Experiment gives Pb2As2S5 (P21) a volume of 23.64 Å³/atom (diffraction). According to r2SCAN, Pb2As2S5 (space group P21) has a mean atomic volume of 24.9 Å3/atom.
When C4H2ClN3O2 (Pna21) is measured, the volume is 12.69 Å³/atom (293 K, diffraction). According to r2SCAN+rVV10, C4H2ClN3O2 (space group Pna2_1, orthorhombic) has a mean atomic volume of 11.6 Å3/atom.
According to r2SCAN, ZrMnSb2 (space group P-3m1) has a mean atomic volume of 23.6 Å3/atom.
At the r2SCAN+rVV10 level, SnPd2O6 (space group C2/m, monoclinic) shows a mean atomic volume of 11.8 Å3/atom.
Measurements on C5H22B11NSn (P-1) find a volume of 9.29 Å³/atom (150 K, diffraction). According to r2SCAN+rVV10, C5H22B11NSn (space group P-1, triclinic) has a mean atomic volume of 8.8 Å3/atom.
At the r2SCAN level, Sc3Co2In3 (space group Immm) shows a mean atomic volume of 19.0 Å3/atom.
At the r2SCAN+U level, NpTlCs2Br6 (space group Pmmn, orthorhombic) shows a mean atomic volume of 45.3 Å3/atom.
Experiment gives Pr(HCO2)3 (R3m) a volume of 10.25 Å³/atom (296 K, diffraction). At the r2SCAN level, Pr(HCO2)3 (space group R3m, rhombohedral) shows a mean atomic volume of 10.4 Å3/atom.
According to r2SCAN+U+rVV10, Cu2NpBr6 (space group P21/c) has a mean atomic volume of 28.9 Å3/atom.
At the r2SCAN level, Hf3PN (space group Cmcm) shows a mean atomic volume of 15.3 Å3/atom.
At the r2SCAN level, GaPdCaGe2 (space group I-4m2, tetragonal) shows a mean atomic volume of 19.0 Å3/atom.
According to r2SCAN, Ga3Rh4Mg (space group Pmmm, orthorhombic) has a mean atomic volume of 13.7 Å3/atom.
At the r2SCAN level, Ga2InSc6 (space group Immm, orthorhombic) shows a mean atomic volume of 22.2 Å3/atom.
At the r2SCAN level, ZnIrRhY2 (space group Imm2, orthorhombic) shows a mean atomic volume of 19.8 Å3/atom.
According to r2SCAN+U, MgMn2Si4O12 (space group C2) has a mean atomic volume of 10.9 Å3/atom.
According to r2SCAN, Y4Co2InGe4 (space group C2/m) has a mean atomic volume of 19.9 Å3/atom.
According to r2SCAN, SrHfS3 (space group R3c) has a mean atomic volume of 23.9 Å3/atom.
According to r2SCAN, SnEuBa (space group Pnma, orthorhombic) has a mean atomic volume of 39.8 Å3/atom.
According to r2SCAN+rVV10, PdTl2I2Cl4 (space group C2/m, monoclinic) has a mean atomic volume of 29.6 Å3/atom.
At the r2SCAN level, AuFrH3 (space group I4/mmm, tetragonal) shows a mean atomic volume of 19.9 Å3/atom.
According to r2SCAN, Rh10GeAs4 (space group R-3m) has a mean atomic volume of 15.4 Å3/atom.
According to r2SCAN, Sc5Sb2 (space group Cmcm, orthorhombic) has a mean atomic volume of 23.5 Å3/atom.
According to r2SCAN, CoFeTa (space group Imma, orthorhombic) has a mean atomic volume of 13.1 Å3/atom.
According to r2SCAN, HfYK2S4 (space group P2/m, monoclinic) has a mean atomic volume of 23.8 Å3/atom.